DFT results

Formula & Symmetry & Method & Volume per atom [Å³ per atom] & experimental value \\
\hline
HfIn2Ga & I4/mmm & DFT-r2SCAN & 20.3 & - \\
V5Mn4Ir & P4/mmm & DFT-r2SCAN & 13.4 & - \\
Y3WB7 & Cmcm & DFT-r2SCAN & 12.0 & volume = 11.91 Å³/atom (diffraction) \\
Fe2Ni2Ir5 & C2/m & DFT-r2SCAN & 13.2 & - \\
Li4Cr3VO8 & P2/m & r²SCAN+U & 8.8 & - \\
Sr2AgSn & P4/mmm & DFT-r2SCAN & 31.4 & - \\
CsHgZnCl5 & C2/c & r²SCAN+rVV10 & 29.2 & - \\
ZrCr6P4 & P-6m2 & DFT-r2SCAN & 13.4 & - \\
molybdenum oxide tribromide & P2_1/c & r²SCAN+U+rVV10 & 25.4 & - \\
ordered Ba0.5Sr0.5HF3 & C2/c & DFT-r2SCAN & 12.9 & - \\
Rb2KCu2Cl7 & I4/mmm & r²SCAN+rVV10 & 24.3 & - \\
Au5Al2Sn2 & P-1 & DFT-r2SCAN & 21.0 & - \\